{"formula": "CaNi₅Pt₄₂", "sg": "C2/m", "xc": "r2SCAN meta-GGA", "volume [Å3/atom]": 15.1}
{"formula": "Ca₂Mo₃O₈", "sg": "P1̄", "xc": "r2SCAN+U", "volume [Å3/atom]": 13.4}
{"formula": "FeNiPt", "sg": "Cmcm", "xc": "r2SCAN meta-GGA", "volume [Å3/atom]": 12.8}
{"formula": "HgTi₂OTe₂", "sg": "P4/mmm", "xc": "r2SCAN meta-GGA", "volume [Å3/atom]": 24.9}
{"formula": "Pd₃Pt₃BBi₂", "sg": "P6̄2m", "xc": "r2SCAN meta-GGA", "volume [Å3/atom]": 16.6}
{"formula": "Ca23ZrW7PoO48", "sg": "P-1", "xc": "r2SCANh", "volume [Å3/atom]": 12.9}
{"formula": "ordered In₀.₂₅Al₀.₇₅Sb", "sg": "I4̄2m", "xc": "HSE06+D3", "volume [Å3/atom]": 29.3}
{"formula": "GdZr₆NbO₁₆", "sg": "P1", "xc": "r2SCAN meta-GGA", "volume [Å3/atom]": 12.1}
{"formula": "TcB₆O₁₂", "sg": "P1̄", "xc": "r2SCAN+rVV10", "volume [Å3/atom]": 10.1}
{"formula": "YPb₂Ge", "sg": "Cmcm", "xc": "DFT-LDA", "volume [Å3/atom]": 25.1}
{"formula": "Zr₅In₄", "sg": "I4/mmm", "xc": "r2SCAN meta-GGA", "volume [Å3/atom]": 22.5}
{"formula": "stishovite (silica)", "xc": "r2SCAN+rVV10", "volume [Å3/atom]": 7.8, "lab value": "volume = 7.77 Å³/atom (300 K, diffraction)"}
{"formula": "V₅Si₁₆", "sg": "C2", "xc": "r2SCAN meta-GGA", "volume [Å3/atom]": 14.5}
{"formula": "BaSrTa₂O₄N₂", "sg": "Pmma", "xc": "r2SCAN+rVV10", "volume [Å3/atom]": 13.4}
{"formula": "Mg₂Sn₅Te₈", "sg": "P3̄m1", "xc": "r2SCAN meta-GGA", "volume [Å3/atom]": 33.5}
{"formula": "ordered In₀.₅Ga₀.₅Sb", "sg": "Pna2₁", "xc": "r2SCAN+rVV10", "volume [Å3/atom]": 31.4}
{"formula": "vanadium diphosphide (VP₂)", "sg": "I4/mcm", "xc": "r2SCAN meta-GGA", "volume [Å3/atom]": 13.8}
{"formula": "Cs2Sn2Te3", "sg": "I213", "xc": "r2SCAN+rVV10", "volume [Å3/atom]": 53.8}
{"formula": "InGaS₃", "sg": "Pnnm", "xc": "r2SCAN+rVV10", "volume [Å3/atom]": 22.3}
{"formula": "GaAl3O6", "sg": "Imma", "xc": "HSE06 hybrid DFT", "volume [Å3/atom]": 9.5}
{"formula": "Ti₃AlGeSi₄", "sg": "I4₁/amd", "xc": "r2SCAN meta-GGA", "volume [Å3/atom]": 14.7}
{"formula": "MgNi4Sb2", "sg": "I4/mcm", "xc": "r2SCAN meta-GGA", "volume [Å3/atom]": 15.4}
{"formula": "Pb5Hf4ZrO15", "sg": "R3c", "xc": "r2SCANh", "volume [Å3/atom]": 14.3}
{"formula": "CaTiF5", "sg": "C2/c", "xc": "r2SCAN+U+rVV10", "volume [Å3/atom]": 14.8, "lab value": "volume = 14.94 Å³/atom (293 K, diffraction)"}